Calculated properties

crystal  space group  system  functional  remark  conduction-band effective mass [mₑ]  experiment
YTaO4  I41/amd  -  mBJ  -  1.18  -
beta-cristobalite SiO2  I-42d  -  rSCAN  -  0.55  SiO2 (amorphous): electron mass 0.5 m_e (film, tunnelling effective mass, thermally grown thin oxide, Fowler-Nordheim tunnelling)
c-BN  -  biaxially strained by +2% in the (111) plane  PBEsol  -  0.38  -
orthorhombic BaBr2  Pnma, #62  -  PBEsol  -  0.65  -
A-type La2O3  -  uniaxially strained by -2.4% along [0001]  LAK  -  1.24  -
ordered In0.5Al0.5P  P-4m2, #115  biaxially strained by +2.4% in the (100) plane  PBEsol  -  0.14  -
cubic BaF2  -  -  PBE  -  0.49  -
CaO  -  ε_biax = +3.6% in the (001) plane, all other strains zero  PBE  -  0.61  unstrained CaO (phase not stated): electron mass 0.68 m_e (700 to 800 K, polaron, Hall mobility)
CsAu  Pm-3m, #221  uniaxially strained by -2.4% along [001]  r²SCAN  doubtful  0.24  -
antiperovskite Ca3NSb  -  biaxially strained by -2% in the (111) plane  PBE  doubtful: the gap is so narrow that the bands may be inverted  0.13  -
LiO3Br  R3m  -  PBE  -  0.84  -
AlAs  -  under 4 GPa  r²SCAN  -  0.30  AlAs (zinc blende, F-43m) at ambient pressure: electron mass 0.71 m_e (density-of-states)
K2NaRhF6  Fm-3m, #225  -  LDA  -  1.77  -
Li2CP2  I4/mmm, #139  -  PBEsol  doubtful  0.30  -
ZnS  F-43m, #216  constrained to the ZnSe lattice  PBE  -  0.13  unstrained ZnS (F-43m): electron mass 0.2 m_e (infrared cyclotron resonance in pulsed fields)
BaSe3  P-421m, #113  -  SCAN  -  0.44  -
SiC  P3m1, #156  under 2.5 GPa  PBEsol  -  0.35  SiC (α, P63mc) at ambient pressure: electron mass 0.6 m_e (averaged effective mass)
Cu3In2GaO6  C2/m, #12  -  LDA  -  0.48  -
Al2NP  Pmc21  -  PBE  -  0.24  -
NaN3  R-3m  +1% uniaxial strain along [11-20]  PBEsol+D3(BJ)  doubtful  1.51  -
Cu2ScGaO4  R-3m, #166  (1,1) superlattice  r²SCAN  -  0.49  -
MgZn2Se2Te  P3m1, #156  -  PBE+D3(BJ)  -  0.12  -
dolomite (CaMgC2O6)  -  -  PBEsol  -  1.75  -
cubic Rb2Se  -  biaxially strained by -1.2% in the (001) plane  PBE  -  0.32  -
rock-salt CaS  Fm-3m, #225  under 1 GPa  r²SCAN  -  0.43  -
2H-SnS2  -  biaxially strained by +0.5% in the (0001) plane  PBEsol+D3(BJ)  -  0.36  -
Al2BP3  I-4m2, #119  uniaxially strained by -1% along [100]  optB86b-vdW  -  0.34  -
ordered Na1.25Li0.75Te  P-43m, #215  -  LDA  -  0.22  -
K3LiI4  Pm-3m  -  rSCAN  -  0.38  -
ZnTe  -  under 0.5 GPa  PBEsol  -  0.09  ZnTe (F-43m) at ambient pressure: electron mass 0.13 m_e
hawleyite (CdS)  -  -  PBE  -  0.12  CdS (P63mc): electron mass 0.2 m_e (300 K)
MgGeN2  R-3m, #166  -  PBEsol  -  0.40  -